Computed values

W3Mo2 (R-3m) by optB86b-vdW => density of states within about 0.2 eV of the Fermi level 0.498 states/eV per atom
Au (Fm-3m) by PW91 => density of states within about 0.2 eV of the Fermi level 0.292 states/eV per atom, mean Fermi velocity 13.31 10⁵ m/s, Drude plasma energy (mean over directions) 8.734 eV, resistivity times mean free path, ρλ (mean over directions) 8.693 10⁻¹⁶ Ω m² [measured: plasma energy = 9 eV]
rutile PtO2 (P42/mnm) by DFT-PBEsol => density of states within about 0.2 eV of the Fermi level 0.510 states/eV per atom
TiRu3Al2 (P-3m1) by DFT-PBE => density of states within about 0.2 eV of the Fermi level 0.595 states/eV per atom
tantalum phosphide (P6_3/mmc) by DFT-PBE => density of states within about 0.2 eV of the Fermi level 0.361 states/eV per atom
indium monotelluride (Fm-3m), -1% (111) biaxial strain by vdW-DF-C09 => density of states within about 0.2 eV of the Fermi level 0.464 states/eV per atom, mean Fermi velocity 9.954 10⁵ m/s, mean in-plane stress, positive in tension -0.576 GPa
Pd (Fm-3m) by PBEsol+SOC => density of states within about 0.2 eV of the Fermi level 2.057 states/eV per atom, mean Fermi velocity 2.923 10⁵ m/s
Ti (Fm-3m), +1.6% biaxial strain in the (111) plane by DFT-r2SCAN => density of states within about 0.2 eV of the Fermi level 1.592 states/eV per atom, mean Fermi velocity 3.388 10⁵ m/s, Drude plasma energy (mean over directions) 5.475 eV, Drude plasma energy (in the basal plane) 5.506 eV, Drude plasma energy (along c) 5.411 eV, resistivity times mean free path, ρλ (mean over directions) 6.164 10⁻¹⁶ Ω m² [measured: unstrained Ti (P63/mmc): plasma energy = 2.52 eV (Drude fit by eye to infrared optical constants)]
TiWAlC (P-6m2) by revPBE => density of states within about 0.2 eV of the Fermi level 0.555 states/eV per atom
NbSiAs (P4/nmm), -2% (001) biaxial strain by DFT-PBEsol => density of states within about 0.2 eV of the Fermi level 0.207 states/eV per atom, Drude plasma energy (mean over directions) 2.101 eV, Drude plasma energy (in the basal plane) 2.232 eV, Drude plasma energy (along c) 1.810 eV, resistivity times mean free path, ρλ (mean over directions) 49.98 10⁻¹⁶ Ω m², resistivity times mean free path, ρλ (in the basal plane) 42.62 10⁻¹⁶ Ω m²
NiCu2Zn (P4/mmm) by DFT (LDA) => density of states within about 0.2 eV of the Fermi level 0.263 states/eV per atom, mean Fermi velocity 6.868 10⁵ m/s
Al2SbP (R-3m) by DFT (LDA) => density of states within about 0.2 eV of the Fermi level 0.368 states/eV per atom, mean Fermi velocity 8.732 10⁵ m/s
Zr4Al2CN (P-3m1) by DFT-PBEsol => density of states within about 0.2 eV of the Fermi level 0.390 states/eV per atom, shear modulus (Hill average) 95.79 GPa, Young's modulus (Hill average) 233.8 GPa, elastic constant C11 263.3 GPa, elastic constant C12 64.91 GPa, elastic constant C13 90.74 GPa
barium (Im-3m), under an applied pressure of 1.5 GPa by DFT-PBE => density of states within about 0.2 eV of the Fermi level 1.172 states/eV per atom, mean Fermi velocity 4.272 10⁵ m/s, Drude plasma energy (mean over directions) 3.549 eV, resistivity times mean free path, ρλ (mean over directions) 18.35 10⁻¹⁶ Ω m²
Ge5Sn (I-4m2) by DFT-r2SCAN (remark: doubtful) => density of states within about 0.2 eV of the Fermi level 0.015 states/eV per atom
HfTaCu2 (P-6m2) by DFT-PBEsol => density of states within about 0.2 eV of the Fermi level 0.802 states/eV per atom, mean Fermi velocity 2.920 10⁵ m/s, shear modulus (Hill average) 38.29 GPa, Young's modulus (Hill average) 105.5 GPa, elastic constant C11 186.5 GPa, elastic constant C12 134.9 GPa
CaZn2Sb2 (P-3m1), under an applied pressure of 3 GPa by TPSS => density of states within about 0.2 eV of the Fermi level 0.035 states/eV per atom
calcium disilicide (I4/mmm) by DFT-r2SCAN => density of states within about 0.2 eV of the Fermi level 0.359 states/eV per atom, mean Fermi velocity 6.907 10⁵ m/s
HfRhCoAl (P4mm) by WC => density of states within about 0.2 eV of the Fermi level 0.528 states/eV per atom, mean Fermi velocity 3.611 10⁵ m/s
PbAlGeH (P3m1), cell parameters taken from BaAlGeH by revPBE => density of states within about 0.2 eV of the Fermi level 0.162 states/eV per atom, mean Fermi velocity 5.144 10⁵ m/s
HfPd2Al (Fm-3m), cell parameters taken from HfCu2Al by DFT (LDA) => density of states within about 0.2 eV of the Fermi level 0.553 states/eV per atom, mean Fermi velocity 4.588 10⁵ m/s
delta′-NbN (P63/mmc), +2% biaxial strain in the (0001) plane, other dimensions held by WC => density of states within about 0.2 eV of the Fermi level 0.228 states/eV per atom, mean Fermi velocity 4.621 10⁵ m/s
D022 TiAl3 (I4/mmm) by DFT-PBEsol => density of states within about 0.2 eV of the Fermi level 0.430 states/eV per atom, mean Fermi velocity 4.643 10⁵ m/s, Drude plasma energy (mean over directions) 4.243 eV, Drude plasma energy (in the basal plane) 4.370 eV, Drude plasma energy (along c) 3.975 eV, resistivity times mean free path, ρλ (mean over directions) 14.48 10⁻¹⁶ Ω m²
cubic antiperovskite MgCNi3, -1% (001) biaxial strain by DFT (LDA) => density of states within about 0.2 eV of the Fermi level 0.861 states/eV per atom
blue gold (AuIn2), uniaxially strained by -0.5% along [001] by DFT-PBEsol => density of states within about 0.2 eV of the Fermi level 0.342 states/eV per atom, mean Fermi velocity 11.56 10⁵ m/s, Drude plasma energy (mean over directions) 7.384 eV, Drude plasma energy (in the basal plane) 7.383 eV, Drude plasma energy (along c) 7.386 eV, resistivity times mean free path, ρλ (mean over directions) 11.14 10⁻¹⁶ Ω m²
rock-salt ScSe (Fm-3m) by DFT-r2SCAN => density of states within about 0.2 eV of the Fermi level 0.602 states/eV per atom, mean Fermi velocity 6.650 10⁵ m/s, shear modulus (Hill average) 44.82 GPa, Young's modulus (Hill average) 115.0 GPa, elastic constant C11 210.8 GPa, elastic constant C12 27.29 GPa
diplatinum silicide (I4/mmm) by DFT-r2SCAN => density of states within about 0.2 eV of the Fermi level 0.234 states/eV per atom, mean Fermi velocity 11.23 10⁵ m/s
RuO2 (P42/mnm), +2.25% uniaxial strain along [110], other dimensions held by DFT-PBE => density of states within about 0.2 eV of the Fermi level 0.590 states/eV per atom, energy relative to the unstrained cell 7.804 meV/atom, uniaxial stress, positive in tension 9.938 GPa
B2 rhodium aluminide by DFT (LDA) => density of states within about 0.2 eV of the Fermi level 0.283 states/eV per atom, mean Fermi velocity 5.544 10⁵ m/s, shear modulus (Hill average) 103.6 GPa, Young's modulus (Hill average) 269.7 GPa, elastic constant C11 332.3 GPa, elastic constant C12 173.5 GPa
HfZrB2 (P4/mmm) by DFT-PBEsol => density of states within about 0.2 eV of the Fermi level 0.552 states/eV per atom, mean Fermi velocity 6.616 10⁵ m/s, Drude plasma energy (mean over directions) 6.926 eV, Drude plasma energy (in the basal plane) 6.926 eV, Drude plasma energy (along c) 6.926 eV, resistivity times mean free path, ρλ (mean over directions) 7.120 10⁻¹⁶ Ω m²
TaRhCoAl (P4mm) by DFT-PBEsol => density of states within about 0.2 eV of the Fermi level 0.634 states/eV per atom, mean Fermi velocity 4.256 10⁵ m/s, shear modulus (Hill average) 104.5 GPa, Young's modulus (Hill average) 271.6 GPa, elastic constant C11 362.3 GPa, elastic constant C12 140.4 GPa
NbRu3Al2 (P-3m1) by PW91 => density of states within about 0.2 eV of the Fermi level 0.465 states/eV per atom